* tricesium bismuthide [Fm-3m]: DFT (PBEsol) cell volume per atom 49 Å^3/atom
* KLaS2 [R-3m], +4.5% biaxial strain in the (0001) plane: DFT-LDA cell volume per atom 29 Å^3/atom [experiment: unstrained KLaS2 (R-3m): volume 28.79 Å³/atom (300 K, diffraction)]
* CsCl-type AgLi: PET-OMAD-S (machine-learned potential) cell volume per atom 15 Å^3/atom [experiment: volume 15.90 Å³/atom (diffraction)]
* K2S [Fm-3m], at 6 GPa: DFT (PBEsol) cell volume per atom 27 Å^3/atom [experiment: K2S (Fm-3m) at ambient pressure: volume 33.65 Å³/atom (diffraction)]
* AlMo3 [Pm-3m]: r2SCAN meta-GGA cell volume per atom 15 Å^3/atom
* L12 Ni3Ge [Pm-3m], at 4 GPa: DFT (PBE) cell volume per atom 11 Å^3/atom
* zinc-blende gallium monophosphide [F-43m]: PET-OMAD-S (machine-learned potential) cell volume per atom 20 Å^3/atom [experiment: volume 20.24 Å³/atom (diffraction)]
* antiperovskite Sc3InN [Pm-3m]: DFT (PBEsol) cell volume per atom 17 Å^3/atom [experiment: volume 17.60 Å³/atom (diffraction)]
* face-centered cubic palladium, 6 GPa: EAM (force field) cell volume per atom 14 Å^3/atom [experiment: Pd (Fm-3m) at ambient pressure: volume 14.75 Å³/atom (diffraction)]
* cubic cadmium(II) selenide [F-43m], 4.5 GPa: DFT (PBEsol) cell volume per atom 26 Å^3/atom [experiment: CdSe (P63mc) at ambient pressure: volume 28.05 Å³/atom (diffraction)]
* L12 AuCu3: DFT (PBE) cell volume per atom 14 Å^3/atom [experiment: volume 13.08 Å³/atom (diffraction)]
* Ca3CdHg2 [P-3m1]: PET-OMAD-S (machine-learned potential) cell volume per atom 26 Å^3/atom
* Br2LiNa [P4/mmm]: DFT (PBE) cell volume per atom 24 Å^3/atom
* rock-salt calcium monotelluride: revPBE cell volume per atom 34 Å^3/atom [experiment: volume 31.93 Å³/atom (diffraction)]
* MoN3Nb2 [P-6m2]: DFT (PBEsol) cell volume per atom 10 Å^3/atom
* rock-salt lithium chloride: DFT (PBE) cell volume per atom 17 Å^3/atom [experiment: volume 17.00 Å³/atom (diffraction)]
* GeMgS3 [R-3]: DFT (PBEsol) cell volume per atom 19 Å^3/atom
* B2 CoAl [Pm-3m], at 6 GPa: PET-OMAD-S (machine-learned potential) cell volume per atom 11 Å^3/atom
* β-elemental tin [I41/amd], (001) biaxial strain, ε = +2.4%: WC cell volume per atom 28 Å^3/atom [experiment: unstrained Sn (I41/amd): volume 27.06 Å³/atom (298 K, diffraction)]
* delta-AlHO2 [Pmn21], (001) biaxial strain, ε = +3%: DFT (PBE) cell volume per atom 8 Å^3/atom [experiment: unstrained AlHO2 (Pmn21): volume 7.05 Å³/atom (diffraction)]
* AlB2-type scandium diboride, 10 GPa: DFT-LDA cell volume per atom 9 Å^3/atom [experiment: ScB2 (P6/mmm) at ambient pressure: volume 10.08 Å³/atom (diffraction)]
* CaTl3 [Pm-3m]: DFT-LDA cell volume per atom 26 Å^3/atom [experiment: volume 27.54 Å³/atom (diffraction)]
* β-sodium azide, +1% [0001] uniaxial strain: DFT-LDA cell volume per atom 13 Å^3/atom
* AlGa3P4 [P-4m2]: PET-OMAD-S (machine-learned potential) cell volume per atom 20 Å^3/atom
* rock-salt SrS [Fm-3m]: r2SCAN meta-GGA cell volume per atom 28 Å^3/atom [experiment: volume 27.27 Å³/atom (diffraction)]
* CdMgSSe [P3m1]: BLYP cell volume per atom 28 Å^3/atom
* sodium indate [R-3m]: optB88-vdW cell volume per atom 13 Å^3/atom
* CaPd2Si2 [I4/mmm]: DFT (PBEsol) cell volume per atom 17 Å^3/atom
* MgO2Zn [R-3m], (0001) biaxial strain, ε = +4.5%: PET-MAD-S 1.6 (machine-learned potential) cell volume per atom 10 Å^3/atom
* MgNi3Si [Pm-3m]: DFT-LDA cell volume per atom 14 Å^3/atom
* Ga2Ti [P6/mmm]: r2SCAN meta-GGA cell volume per atom 16 Å^3/atom
* rutile zinc(II) fluoride [P42/mnm]: DFT (PBEsol) cell volume per atom 12 Å^3/atom [experiment: volume 11.56 Å³/atom (diffraction)]